tetragonal Mg2HgZnSe4 (space group I-42m) / HSE / calculated least direct gap: 2.14 eV
monoclinic HfO2 (space group P2_1/c) / HSE / calculated least direct gap: 5.79 eV / density: 10.08 g/cm³ / energy above competing phases: -378 meV/atom; vs lab value: smallest direct gap 5.61 eV (monoclinic, powder, 300 K, diffuse reflectance), density 10050 kg/m³, or 10.05 g/cm³ (monoclinic)
triclinic CuTiF6 (space group P-1) / HSE / calculated least direct gap: 4.72 eV / density: 3.29 g/cm³ / energy above competing phases: -32 meV/atom
rhombohedral MgAl2Se2S2 (space group R-3m) / HSE / calculated least direct gap: 1.82 eV
monoclinic K2In2Te3 (space group C2/m) / HSE / calculated least direct gap: 1.63 eV / calculated band gap with spin-orbit coupling: 1.51 eV
orthorhombic VSCl (space group Pmmn) / HSE06+D3 / calculated least direct gap: 1.79 eV / density: 3.34 g/cm³ / energy above competing phases: 57 meV/atom
monoclinic Ag2SiS3 (space group P2_1/c) / HSE / calculated least direct gap: 2.73 eV
rhombohedral GdBN2 (space group R-3c) / HSE / calculated least direct gap: 3.41 eV
K2BaSnTe4 (space group I-42m) / HSE / calculated least direct gap: 1.57 eV / calculated band gap with spin-orbit coupling: 1.48 eV
tetragonal HgIn2SnP4 (space group I-42m) / HSE06+D3 / calculated least direct gap: 1.09 eV / calculated band gap with spin-orbit coupling: 1.06 eV / density: 5.69 g/cm³ / energy above competing phases: 22 meV/atom
rhombohedral PdZrF6 (space group R-3) / HSE / calculated least direct gap: 4.37 eV
zinc-blende CdTe (space group F-43m) / HSE / calculated least direct gap: 1.51 eV / calculated band gap with spin-orbit coupling: 1.21 eV; vs lab value: band gap 1.44 eV (298 K), band gap 1.5 eV (sphalerite, at Γ)
tetragonal RbNdTe4 (space group P4/nbm) / HSE06+D3 (remark: 4f levels left out) / calculated least direct gap: 1.42 eV / calculated band gap with spin-orbit coupling: 0.70 eV
Er2MgSe4 (space group Fd-3m) / HSE (remark: 4f levels left out) / calculated least direct gap: 2.18 eV / calculated band gap with spin-orbit coupling: 2.03 eV
monoclinic Sr2SiO4 / HSE / calculated least direct gap: 6.37 eV / calculated band gap with spin-orbit coupling: 6.34 eV
tetragonal CoMn2O4 (space group I4_1/amd) / HSE / calculated least direct gap: 2.36 eV